At the r2SCAN+rVV10 level, PtInTe4 (space group P2/m, no. 10) shows a volume per atom of 27.2 Å³/atom.
According to r²SCAN, Al4RhF15 (space group R32) has a magnetization M of 0.00 Bohr magnetons per atom.
According to r²SCAN, a (011) slab of Zr2Mn2FeAl (space group Cmcm, no. 63) has an E_surf of 1.96 J/m^2.
According to r²SCAN, a (10-2) slab of PdPtBi2Sb2 (space group P2_1, no. 4) has an electron work function of 4.20 eV.
According to r²SCAN, Cu2PdMoTe4 (space group P-42m, no. 111) has a crystal density of 6.64 g cm⁻³, a formation energy with respect to competing phases of 2 meV/atom and a cohesive energy per atom of 3.56 eV atom⁻¹.
According to r²SCAN, SiC (space group Pnma) has a volume per atom of 10.4 Å³/atom. When SiC (R3m) is measured, the volume is 10.33 Å³/atom (diffraction).
According to HSE06+D3, Cu3AsS4 (space group Pmn2_1, no. 31) has a calculated Eg (direct) of 1.40 eV, a calculated band gap with SOC of 1.40 eV, a crystal density of 4.65 g cm⁻³ and a formation energy with respect to competing phases of -37 meV/atom. In experiments on Cu3AsS4 (Pmn21), the smallest direct gap is 1.44 eV (optical and photocurrent spectra), the band gap is 1.28 eV (powder, diffuse reflectance absorption edge) and the density is 4.463 g/cm³ (enargite, 299 K).
At the r2SCAN+rVV10 level, a (101) slab of Si5B11C5P11 (space group Pmm2, no. 25) (remark: may be polar) shows an E_surf of 3.09 J/m^2.